Calculated properties

With DD-RSH-CAM, we obtain for Be substituting for Sn in 4H-tin disulfide (substituted fraction x = 1/8) a calculated widest gap in the density of states around E_F of 2.334 eV and a calculated ε(lowest unoccupied) − ε(highest occupied) of 2.334 eV. As measured, undoped SnS2 (4-layer polytype, P63mc) has a band gap of 2.22 eV (optical absorption).
Calculations on Sn substituting for Si in magnesium silicide (Fm-3m, cubic) (substituted fraction x = 1/16) with DD-RSH-CAM yield a calculated widest gap in the density of states around E_F of 0.464 eV and a calculated ε(lowest unoccupied) − ε(highest occupied) of 0.464 eV. Measurements on undoped Mg2Si (Fm-3m) find a band gap of 0.78 eV (0 K).
With HISS, we obtain for S substituting for Se (next to 3 As) in Sn2As2Se5 (P-3m1) (1 in 20) (remark: doubtful: the cells may differ in a second way, such as a distortion that only some of them made, so their differences needn't come from the stated change) a calculated widest gap in the density of states around E_F of 0.431 eV.
With RS-DDH, we obtain for a neutral N vacancy (site 1 of 2) in K3CuC4N4 (R3c) (24-atom cell) a calculated widest gap in the density of states around E_F of 4.951 eV, a calculated ε(lowest unoccupied) − ε(highest occupied) of 4.951 eV, a M_tot per cell of 3 μB and a highest spin magnetic moment among all atomic sites of 1.731 μB.